Computed values

PBE predicts that Ga2NAs in P3m1 has a volume of 17.4 Å³ per atom. SevenNet-l3i5 (machine-learned potential) predicts that Na6TaNbO16 in C2 has a volume of 13.5 Å³ per atom. HSE06 gives MoSn2Se6 in C2/m a calculated band gap of 0.00 eV. PBE+D3(BJ) gives ZrMo2ReS8 in P3m1 (+2.4% biaxial strain in the (0001) plane) a strain normal to the (0001) plane of -0.640 %. PET-OMat-S (machine-learned potential) gives Bi2TiAlO6 in I4/m (12 GPa) a volume of 11.1 Å³ per atom. SCAN gives K2NaGaAs2 in Ibam (-3% biaxial strain parallel to (001), zero out-of-plane strain) (remark: doubtful) a hole mass (harmonic mean over directions) of 0.503 m_e. PBE gives BiAsS4 in I41/a a formation energy of 0.02 eV per atom. LDA predicts that Ni3GeSi2 in Pm (+1% strain applied along the [001] axis) has a volume of 11.5 Å³ per atom. LDA gives BiGa2N3 in P3m1 a volume of 13.8 Å³ per atom. PBEsol predicts that W in Im-3m has a bulk modulus of 324 GPa. Experiment gives it a bulk modulus of 323.2 GPa (bcc). PET-OMAD-S (machine-learned potential) predicts that a nanosheet of MoSeTe (-3% uniaxial strain along the shortest lattice vector) (remark: without LO-TO splitting) has a highest zone-center phonon frequency of 328 cm⁻¹. LDA gives GeVCSn in P-4m2 a volume of 17.2 Å³ per atom. PBE predicts that HfN in Fm-3m (in the InN lattice) has a density of states within about 0.2 eV of the Fermi level of 0.353 states/eV per atom and a mean Fermi velocity of 9.669 10⁵ m/s. LDA gives MgCr2S4 in Fd-3m a calculated band gap of 0.41 eV. HSE06@PBE predicts that InGaSSe in P-6m2 (-3% uniaxial strain along [0001], other dimensions held) has a calculated smallest direct gap of 1.178 eV. PBE predicts that YCrO3 in R-3c ((0001) in-plane biaxial strain of -1.5%) has a net magnetic moment of 0.00 μB per atom. rigid-ion Morse (force field) predicts that cubic BaSnO3 in Pm-3m (-2.4% biaxial strain in the (110) plane) (remark: without LO-TO splitting) has a highest zone-center phonon frequency of 744 cm⁻¹. Experiment gives BaSnO3 (cubic perovskite, Pm-3m) a highest zone-centre phonon of 723 cm⁻¹ (single crystal, LO3 mode, flux-grown, far-IR spectroscopy). PBEsol predicts that alpha-CsPbI3 in Pm-3m has a bulk modulus of 17 GPa. Experimentally, CsPbI3 (orthorhombic Pnma) has a bulk modulus of 27.7 GPa (298 K, synchrotron XRD). LDA predicts that TaNbN2 in Imm2 (remark: without LO-TO splitting) has a highest zone-center phonon frequency of 605 cm⁻¹. PBE+D3(BJ) predicts that TiS2 in P63mc (in the SnS2 lattice) has a calculated band gap of 0.27 eV. In the lab, unstrained TiS2 (CdI2 type, P-3m1) shows a band gap of 0.3 eV (single crystal). LDA gives CrFeCl3Br3 in R3 (remark: doubtful) a hole mass (harmonic mean over directions) of 2.936 m_e. PBEsol gives YbPd2Pb2 in I4/mmm (at 1.5 GPa) a volume of 23.8 Å³ per atom. LDA gives MnS in P63/mmc (remark: not the ground state; without LO-TO splitting) a highest zone-center phonon frequency of 362 cm⁻¹. As measured, MnS (rock salt, Fm-3m) has a highest zone-centre phonon of 185 cm⁻¹ (infrared reflectance). PBEsol predicts that omeiite (OsAs2) in Pnnm (+1% biaxial strain in the (010) plane) has a lattice constant a of 5.482 Å, a lattice constant b of 6.170 Å, a lattice constant c of 3.040 Å, a density of 10.98 g/cm³, a mean distance to the nearest neighbour of 2.445 Å and a shortest distance from Os to its first shell of neighbours of 2.445 Å. As measured, OsAs2 (Pnnm) has a = 5.406, b = 6.175, c = 2.994 Å (298 K, diffraction, on the paper's own axes). As measured, unstrained OsAs2 (loellingite, Pnnm) has a density of 11.191 g/cm³. PBE gives Sr2TaSnO6 in P4/mmm (5 GPa) (remark: doubtful: the k-mesh, or the interpolation on it, may be too coarse) a lattice constant a of 4.067 Å, a lattice constant c of 8.215 Å, a density of 6.976 g/cm³, a mean distance to the nearest neighbour of 2.187 Å, a shortest distance from Ta to its first shell of neighbours of 1.988 Å and a longest distance from Ta to its first shell of neighbours of 2.034 Å. PBEsol gives Ca2NiH4 in Cmmm a volume of 11.9 Å³ per atom. rev-vdW-DF2 gives In2SeS in P-6m2 ((0001) in-plane biaxial strain of +2%) a volume of 29.1 Å³ per atom. PET-OMat-S (machine-learned potential) gives MnFeB8 in C2/m a volume of 7.3 Å³ per atom. r2SCAN predicts that AuCu3Sn4 in C2/m has a density of states within about 0.2 eV of the Fermi level of 0.305 states/eV per atom. LDA predicts that PbSeO3 in P21/m ((001) in-plane biaxial strain of +0.8%) has a calculated band gap of 2.63 eV. When unstrained PbSeO3 (P21/m) is measured, the band gap is 3.17 eV. MACE-MPA-0 (machine-learned potential) gives PdPb2 in I4/mcm (at 1.5 GPa) a volume of 23.8 Å³ per atom. Experimentally, PdPb2 (I4/mcm) at ambient pressure has a volume of 22.95 Å³/atom (diffraction). MACE-MPA-0 (machine-learned potential) gives In2GaAlAs4 in P-42m a volume of 26.6 Å³ per atom.